According to LDA, ZrCl4 [P2/c] (on the lattice of SnCl4) has a calculated min. direct gap of 3.349 eV.
According to PBE, Pd2Ag2Au [Aea2] has a density of states N(E) averaged over approximately EF ± 0.2 eV of 0.423 states/eV per atom.
At the MACE-MPA-0+D3(BJ) (machine-learned potential) level, CuAu-ordered InGaSb2 [P-4m2] shows an E_form of -0.07 eV atom⁻¹.
According to PW91, cubic RuSrO3 [Pm-3m] has a net magnetic moment μ of 0.28 μ_B/atom. As measured, RuSrO3 (GdFeO3-type orthorhombic perovskite, Pnma) has a saturation moment per atom of 0.32 μB (approximate).
According to PBE, rock-salt SnS (with the lattice vectors of PbS) has an arithmetic mean of the Voigt and Reuss shear moduli of 27.65 GPa, a Hill Young's modulus EH of 66.67 GPa, a c11 of 90.11 GPa, a c12 of 11.56 GPa, a c44 of 21.80 GPa and a Poisson's ratio (Hill) of 0.206. In the lab, unstrained SnS (Pnma) shows a shear modulus of 14.5 GPa (ultrasonic pulse echo), a Young's modulus of 39.6 GPa (ultrasonic pulse echo) and a Poisson's ratio of 0.37 (ultrasonic pulse echo).
According to GFN1-xTB (tight binding), Ti3CN2 [Immm] (-2.4% (001) biaxial strain) has an atomic volume of 9.2 Å3/atom.
According to PBEsol, rhombohedral CuScO2 (under 4.5 GPa pressure) has a lowest zone-center optical phonon frequency (negative if imaginary) of 129.6 cm-1, an average ε∞ of 6.155, a long-wavelength index of refraction (isotropic average) of 2.481 and an optical birefringence (extraordinary minus ordinary) of -0.171.
At the WC level, normal spinel In2MgS4 shows a calculated band gap of 1.70 eV.
According to PBE, wurtzite InN (+2.4% (0001) biaxial strain) has an E_strain of 12.70 meV atom⁻¹ and a mean in-plane normal stress in the tension-positive convention of 5.244 GPa.
At the PBE level, Co2ReWP2 [Pmn2_1] shows an a-axis length of 3.787 angstrom, a length of lattice vector b of 5.711 angstrom, a cell length c of 6.704 angstrom, a density of 12.60 g/cm^3 and a ⟨dNN⟩ of 2.230 angstrom.
At the PBE level, AgNaGeO3 [Pmm2] shows a CBM effective mass of 0.32 m_0.
At the PBE level, ordered In0.2Ga0.2Al0.6N [R3m] (+2% biaxial (0001) strain at constant perpendicular cell length) shows a CBM effective mass of 0.19 m_0.
According to PBEsol, Cr3Si-type AlNb3 has a density of states N(E) averaged over approximately EF ± 0.2 eV of 1.464 states/eV per atom.
According to WC, AuLi2Ge [F-43m] has a density of states N(E) averaged over approximately EF ± 0.2 eV of 0.258 states/eV per atom and a mean carrier speed at the Fermi energy of 9.732 10⁵ m/s.
According to PBE+U, CoMgO2 [Pmn2_1] (+1% (010) biaxial strain) has a net magnetic moment μ of 0.75 μ_B/atom.
At the PET-MAD-S 1.6 (machine-learned potential) level, Ti4C3N [Pm-3m] (+1.5% [001] uniaxial strain) shows an atomic volume of 10.1 Å3/atom.
At the PET-OMat-S (machine-learned potential) level, gamma-Nb4N3 [I4/mmm] (-3.6% biaxial strain in the (001) plane, other dimensions held) shows an E_strain of 78.59 meV atom⁻¹ and a mean in-plane normal stress in the tension-positive convention of -31.66 GPa.
At the PBEsol level, hexagonal diamond Si [P63/mmc] (-2.25% biaxial strain in the (0001) plane, other dimensions held) shows a lowest zone-center optical phonon frequency (negative if imaginary) of 86.91 cm-1.
According to r2SCAN, NbFeO4 [F222] has a calculated band gap of 1.50 eV. In the lab, NbFeO4 (phase not stated) shows a band gap of 2.05 eV (indirect, photoelectrolysis quantum efficiency).
According to PBEsol, Na4Cl3Br [P4/mmm] has a CBM effective mass of 0.34 m_0.
According to PBEsol, Au6Tl4S5 [P31m] has an atomic volume of 25.4 Å3/atom.
According to PBEsol, a free-standing 2D crystal of SnS2 (+1% uniaxial strain along the shortest lattice vector) has an E_vac − E_CBM of 5.29 eV.
According to PBEsol, CuFeSe2 [P3m1] has a net magnetic moment μ of 0.92 μ_B/atom.
At the PBE level, AlAg2Li [P4/mmm] (P4/mmm ordering, 33% unlike pairs) shows an atomic volume of 16.0 Å3/atom. Experimentally, AlAg2Li (Fm-3m) has a volume of 15.74 Å³/atom (diffraction).
According to PET-OMAD-S (machine-learned potential), Sn8AuNi [C222] (+3% [001] uniaxial strain) has an E_strain of 4.854 meV atom⁻¹ and a σ (uniaxial, tension positive) of 2.162 GPa.
According to PBEsol+SOC, InC [Fm-3m] has a calculated band gap of 0.00 eV.
According to HSE06@PBE, Ta2O5 [Cm] ([001]–[010] shear strain: +0.75%) has a calculated min. direct gap of 5.146 eV. In the lab, unstrained Ta2O5 (Amm2) shows a band gap of 4.0 eV (powder, diffuse reflectance).
According to HSE06@PBE, RbKSn2O3 [R-3m] has a calculated min. direct gap of 1.625 eV.
At the PBEsol level, BPO4 [P1] (-2% biaxial strain in the (001) plane) shows an atomic volume of 9.7 Å3/atom. As measured, unstrained BPO4 (P3121) has a volume of 9.48 Å³/atom (diffraction).
At the PBEsol level, ordered Mg0.5Zn0.5S0.625Se0.375 [R3m] (-2% (0001) biaxial strain) shows a directional harmonic mean hole mass ⟨1/mh*⟩⁻¹ of 0.457 m_0, an E_strain of 6.674 meV atom⁻¹ and a mean in-plane normal stress in the tension-positive convention of -2.405 GPa.
At the PET-MAD-S 1.6 (machine-learned potential) level, a free-standing 2D crystal of ordered Sb2Se0.5Te2.5 (strained +0.5% along both in-plane axes) shows a lowest zone-center optical phonon frequency (negative if imaginary) of 36.22 cm-1.
At the HSE06+D3(BJ) level, CsKBr2 [P-3m1] (+1.5% biaxial strain in the (0001) plane) shows a calculated band gap of 5.54 eV.